Calculated properties

At the HSE06 level, Rb2PdBr4 (space group Cmce) shows a calculated least direct gap of 1.32 eV.
At the r²SCAN+U level, TiNaRb₂F₆ (space group Immm, #71) (remark: the magnetic order is undecided) shows a net magnetic moment of 0.1 μB/atom.
Experiment gives Co5Ti3B2 (P4/mbm) a volume of 10.95 Å³/atom (diffraction). At the PBE level, Co₅Ti₃B₂ (space group P4/mbm, #127) shows a volume of 11 Å³/atom.
At the r²SCAN+U fit to orders, mean field level, CoK₂O₃ (space group Cmcm, #63) (transition: Néel) shows a mean-field Néel temperature by the fit to orders of 147 K.
At the r²SCAN+rVV10 level, Ru₂RbO₄F₃ (space group C2, #5) shows a net magnetic moment of 0.0 μB/atom.
According to r2SCAN, BeNaAsO₄ (space group I4̄, #82) has a volume of 12 Å³/atom.
According to r2SCAN, MnYbSb₂ (space group P4/nmm, #129) has a density of 7.90 g/cm³, an energy above competing phases of -27 meV/atom, a cohesive energy of 3.29 eV/atom and a states at Fermi level of 0.36 per eV per atom.
At the r2SCAN level, HgCaO₂ (space group R3̄m, #166) shows a density of 6.56 g/cm³ and a cohesive energy of 3.98 eV/atom.
According to r2SCAN, SnBaS₃ (space group Imma, #74) has a formation energy of -1.2 eV/atom.
At the PBEsol level, Cu₂Sr₂O₅ (space group Ima2, #46) shows a formation energy of -1.6 eV/atom.
As measured, HfSi (Pnma) has a formation enthalpy of -34 kcal/mol (298 K, listed as formation energy). According to PBE, hafnium monosilicide (space group Fm3̄m, #225) has a formation energy of -0.6 eV/atom.
At the r2SCAN level, CdCrO₇S (space group P1̄, #2) shows a calculated least direct gap of 2.72 eV.
When Sn (I41/amd) is measured, the cohesive energy is 3.12 eV per atom (0 K). When Sn (white, tetragonal, I41/amd) is measured, the density is 7.31 g/cm³ (298 K). At the r2SCAN level, bcc Sn (space group Im-3m) shows a density of 7.35 g/cm³, an energy above competing phases of 246 meV/atom, a cohesive energy of 3.01 eV/atom and a states at Fermi level of 0.55 per eV per atom.
According to r²SCAN+U, Mn₃ZnO₄ (space group P1̄, #2) has a formation energy of -1.9 eV/atom.
According to PBEsol, CuSeO4 (space group P4/n) has a width of the frontier d band of 0.69 eV, a strongest hopping in the frontier d bands of 0.060 eV, a dimensions in which the strong hoppings join the ions of 2 and a spread of the frontier d orbitals' levels of 0.00 eV.
According to r²SCAN+U, Mn₂Na₃Cl₅F₂ (space group C2/m, #12) has a formation energy of -2.1 eV/atom.
At the r²SCAN0 level, cubic perovskite lithium barium fluoride shows a volume of 12 Å³/atom.
At the PBE level, W₂Mg₃B₁₀ (space group Cmmm, #65) shows a formation energy of -0.2 eV/atom.
According to r2SCAN, AlLi₂B (space group F4̄3m, #216) has a net magnetic moment of 0.0 μB/atom.
In experiments on BeP2O6 (P21/c), the volume is 11.51 Å³/atom (diffraction). At the r²SCAN+rVV10 level, BeP2O6 (space group C2/c) shows a volume of 16 Å³/atom.
At the r²SCAN+U level, LiNiVF7 (space group C2) shows a formation energy of -2.8 eV/atom.
According to HSE06, KNaCu2O4 (space group P2/m) has a calculated least direct gap of 2.75 eV.
According to r2SCAN, InAl3O6 (space group Cm) has a formation energy of -2.9 eV/atom.
At the r²SCAN+U fit to orders level, NiCrO(PO4) (space group C2/c) (transition: Curie) shows a mean-field Curie temperature by the fit to orders of 73 K, a Curie-Weiss temperature by the fit to orders of -46 K, a magnon bandwidth by the fit to orders of 18 meV and a spin-wave stiffness by the fit to orders of 63 meV Å².
According to r²SCAN+rVV10, PtBrCl (space group Cm, #8) has a net magnetic moment of 0.0 μB/atom.
At the r²SCAN+U level, Ni₃Sr₂O₆ (space group R3̄c, #167) (remark: the magnetic order is undecided) shows a net magnetic moment of 0.0 μB/atom.
At the r2SCAN level, Hf₂Ba₂KSbO₉ (space group P3̄m1, #164) shows an electronic permittivity by r2SCAN of 4.13.
At the r2SCAN level, BiCl3 (space group P63/m) shows a bulk modulus of 18 GPa.
At the r²SCAN+rVV10 level, YCN₂I (space group P2₁/m, #11) shows a density of 4.03 g/cm³, an energy above competing phases of 55 meV/atom and a cohesive energy of 5.71 eV/atom.
According to r²SCAN+rVV10, Ta₂CCl₂ (space group P6₃/mmc, #194) has a net magnetic moment of 0.0 μB/atom.
As measured, SiC (P63mc) has a density of 3.21 g/cm³ (mixed 4H and 6H, ceramic, sintered with 1.5 wt% C added, about 0.6 wt% O in powder). As measured, SiC (cubic, F-43m) has a smallest direct gap of 6.0 eV (300 K). At the r²SCANh level, 4H-silicon carbide shows a calculated least direct gap of 4.41 eV, a density of 3.24 g/cm³ and an energy above competing phases of -316 meV/atom.
According to r²SCAN+D4 with independent particles and HSE06's gap, at 589 nm, WSb2O6 (space group Fmm2) (gap: HSE06, wavelength: 589, thickness: 500) has a refractive index at 589 nm, if that lies below the direct gap of 2.33 and a birefringence at 589 nm, if that lies below the direct gap of 0.093.